## In2Ga2AlSb5 [Cm]
PBE results
a: 14.97 Å
b-axis lattice constant: 4.515 Å
lattice constant c: 11.05 Å
volumetric mass density: 5.133 g/cm³
mean NN distance: 2.725 Å
conventional-cell β: 119.5 °

## MgIn2HfO6 [#164]
r2SCAN results
a: 3.481 Å
lattice constant c: 12.07 Å
volumetric mass density: 6.926 g/cm³
mean NN distance: 2.089 Å
shortest interatomic distance d_min: 1.994 Å

## ordered MoTe0.25Se0.25S1.5, two-dimensional (2D) nanosheet
RPBE results
mh* (harmonic average over directions): 0.659 m_e

## polar orthorhombic ZrO2, (100) face, 10.5 Å slab
PBEsol results
E_vac − E_CBM: 3.79 eV
measured: ZrO2 (phase not stated): electron affinity 2.4 eV

## VNbO4 [#109]
r2SCAN results
electronic density of states near the Fermi level (within about 0.4 eV): 0.178 states/eV per atom
DOS spin polarization near EF: 99.20 %
maximum atom-resolved spin moment: 1.467 μB

## HfPtSi [#62], neutral vacant Hf site (Va_Hf), 24-atom cell, chemical potentials of the pure elements
PBEsol results
formation enthalpy: 3.73 eV

## FeCoB2 [#31], (100) face, 4.5 Å slab
PBEsol results
net magnetic moment μ: 0.34 Bohr magnetons per atom

## Mo2S3Se [P3m1], neutral Mo vacancy (next to 6 S), 24-atom cell
PBE+D3(BJ) results
remark: doubtful: the moment doesn't fit the electron count, so bands are partly filled on this k-mesh
computed energy separation between the highest filled and lowest empty states: 0.000 eV

## alpha-GeSe, two-dimensional (2D) nanosheet, 3 monolayers
rev-vdW-DF2 results
computed band gap: 0.88 eV
measured: GeSe (Pnma): band gap 1.26 eV (nanostructure, 4 layers, diffuse reflectance)

## HfZr3CN3 [#38]
PBE results
average distance between Zr and its 6 nearest neighbours: 2.313 Å

## ordered SrSe0.5S0.5 [#123], (110) face, 15.5 Å slab
r2SCAN results
computed band gap: 2.80 eV

## L1₁-ordered PtCu, neutral vacant Cu site (Va_Cu), 32 atoms/cell
PBE results
mean outward displacement of first-shell atoms from the defect site: -0.021 Å
greatest distance moved by any host atom: 0.025 Å

## LaBi2O4Br [P4/mmm], Sn substituting for Bi, 12.5% Sn
PBE results
maximum atom-resolved spin moment: 0.313 μB

## ordered Ge1.5Si1.5N4 [#9]
SevenNet-0 (machine-learned potential) results
arithmetic mean of the Voigt and Reuss shear moduli: 98.45 GPa
Young's modulus (Voigt–Reuss–Hill average): 250.2 GPa

## Sc2Al [#194], (10-10) face, 4.2 Å slab
r2SCAN results
electronic density of states near the Fermi level (within about 0.2 eV): 1.139 states/eV per atom

## ordered AlP0.5As0.5 [#160], neutral vacant P site (Va_P) (site 2 of 2), 32-atom cell, chemical potentials of the pure elements
PBE+D3(BJ) results
remark: doubtful: it includes the strain energy of another functional's geometry
formation enthalpy: 4.34 eV

## MnNi3F8 [P2/m], neutral Ni vacancy (site 1 of 2), 24-atom cell
PBEsol results
mean outward displacement of first-shell atoms from the defect site: 0.184 Å
greatest distance moved by any host atom: 0.249 Å

## AgBiTeCl2 [#63]
PBEsol results
computed band gap: 1.70 eV

## Co3Ni2Si10 [#12], (100) face, 10.9 Å slab
r²SCAN+rVV10 results
E_vac − EF: 5.07 eV

## Ga3As2Sb [#44], Fe substituting for Ga (Fe_Ga) (next to 2 As and 2 Sb), 16.7% Fe-doped
vdW-DF-cx results
remark: doubtful: the moment doesn't fit the electron count, so bands are partly filled on this k-mesh
net spin magnetization integrated over the cell: 2.872 μB
maximum atom-resolved spin moment: 2.623 μB

## Ge2SnN4 [#6]
vdW-DF-cx results
remark: doubtful: it includes the strain energy of another functional's geometry
formation energy per atom: -0.01 eV per atom

## chalcopyrite MgSiN2, (110) face, 8.2 Å slab
HSE06@PBE results
computed band gap: 3.76 eV
measured: bulk MgSiN2 (Pna21): band gap 5.6 eV (X-ray emission and absorption)

## MoGaAs [Fmm2], under +0.8% of biaxial strain in the (110) plane
rev-vdW-DF2 results
electronic density of states near the Fermi level (within about 0.4 eV): 0.287 states/eV per atom

## Ga8Se7S, neutral Se vacancy (site 1 of 3) in a sheet, 32-atom cell
HSE06@PBE results
E_vac − E_CBM: 4.32 eV

## In2GaSb3 [#119]
PBE results
elastic stiffness constant C44: 26.59 GPa
Voigt-Reuss-Hill Poisson ratio ν_VRH: 0.272
empirical Vickers hardness estimate: 3.156 GPa
longitudinal sound speed in the polycrystalline material: 3.528 km/s
transverse elastic wave velocity in the polycrystal: 1.975 km/s
θD^el: 201.4 K

## Cd6SeS2Te3 [#157]
PBEsol results
arithmetic mean of the Voigt and Reuss shear moduli: 14.16 GPa
Young's modulus (Voigt–Reuss–Hill average): 38.61 GPa
maximum phonon frequency at Γ (simulation cell): 262.5 cm-1
formation energy referenced to the P3m1 phases of Cd2STe and Cd2SeTe: -1.098 meV atom⁻¹
Voigt-Reuss-Hill Poisson ratio ν_VRH: 0.364
longitudinal sound speed in the polycrystalline material: 3.446 km/s

## SnSeO4 [#62], Bi substituting for Sn (Bi_Sn), 1 in every 4 substituted
revPBE results
remark: doubtful: it includes the strain energy of another functional's geometry
energy of substitution: 0.97 eV

## ordered Hf0.5Zr0.5O2 [#7]
r2SCAN results
formation energy per atom: -3.85 eV per atom

## ordered ScSb3Se0.5S0.5Te5, two-dimensional (2D) nanosheet
PBEsol results
remark: doubtful
ionisation energy: 4.76 eV

## HfTe2 [#164], two-dimensional (2D) nanosheet, 4 monolayers
PBEsol results
electronic density of states near the Fermi level (within about 0.2 eV): 0.248 states/eV per atom

## CuZnO2 [#156], neutral vacant Cu site (Va_Cu), 36-atom cell, chemical potentials of the pure elements
LDA results
formation enthalpy: 1.75 eV

## ordered TiGa0.5Al0.5 [#47], (110) face, 6.9 Å slab
LDA results
electronic density of states near the Fermi level (within about 0.2 eV): 1.206 states/eV per atom